Simulation summary

WRu$_3$Al$_2$ [P4/mmm, No. 123], ε$_{biax}$ = +2% in the (100) plane
functional: DFT (LDA)
theoretical band gap: 0.00 eV

CuInSn [P4/nmm]
functional: r²SCAN+rVV10
formation energy: -0.02 eV/atom

hawleyite (CdS), sheared by +3% between the [110] and [001] axes
functional: hybrid DFT (HSE06)
theoretical smallest direct gap: 2.063 eV
experiment: unstrained CdS (sphalerite, F-43m): band gap 2.42 eV (298 K)

LaTaC$_2$ [R$\bar{3}$m, No. 166]
functional: DFT (r2SCAN)
formation energy: -0.35 eV/atom

NaAlSe$_2$S [Cm, No. 8], in the NaTlSe$_2$S lattice
functional: DFT (r2SCAN)
mean distance to the nearest neighbour: 2.339 Å
mean distance from the Al site to its 8 nearest neighbours: 3.322 Å

CaTiF$_6$ [Fm$\bar{3}$m, No. 225]
functional: hybrid DFT (HSE06)
volume: 17.6 Å³/atom
experiment: CaTiF6 (R-3m): volume 16.99 Å³/atom (diffraction)

TaRhSn [F$\bar{4}$3m, No. 216], ε$_{biax}$ = +3% in the (001) plane
functional: LDA+SOC
theoretical band gap: 0.73 eV

MgGeSe3 [R-3]
functional: HISS
theoretical band gap: 0.88 eV

LaYMn$_2$Co$_2$P$_4$ [C222, No. 21]
functional: rev-vdW-DF2
density of states within about 0.2 eV of the Fermi level: 0.553 states/eV per atom

BeCd3Te4 [Amm2]
functional: DFT (r2SCAN)
volume: 31.8 Å³/atom

Cs$_2$NaFeCl$_6$ double perovskite [Fm$\bar{3}$m, No. 225], sheared by +2.25% between the [001] and [110] axes
functional: DFT (r2SCAN)
magnetic moment: 0.50 μB/atom

TaTiVN$_3$ [P$\bar{6}$, No. 174]
functional: RPA@r²SCAN
formation energy: -1.17 eV/atom

In2PbICl5 [P1]
functional: hybrid DFT (HSE06)
remark: doubtful: it includes the strain energy of another functional's geometry
energy of mixing from In2PbI6 and In2PbCl6 in the R3 structure: 15.63 meV/atom

LaIrGa$_3$ [Fmm2, No. 42]
functional: HISS
theoretical band gap: 0.00 eV

Mg$_2$CdP$_2$ [P3m1, No. 156]
functional: MN15
theoretical band gap: 3.06 eV

CsNaSe [P$\bar{6}$m2, No. 187]
functional: DFT (r2SCAN)
mean lattice thermal conductivity at 300 K: 0.947 W/(m K)
lattice thermal conductivity across the c axis at 300 K: 1.026 W/(m K)
lattice thermal conductivity along the c axis at 300 K: 0.788 W/(m K)
mean lattice thermal conductivity at 300 K with a single isotope of each element: 0.951 W/(m K)